formula; symmetry; case; functional; V/N [Å3/atom]; measured
Au3Cd; I4/mmm; +2% uniaxial strain along [110]; r2SCAN meta-GGA; 18.2; unstrained Au3Cd (P4/mmm): volume = 17.46 Å³/atom (diffraction)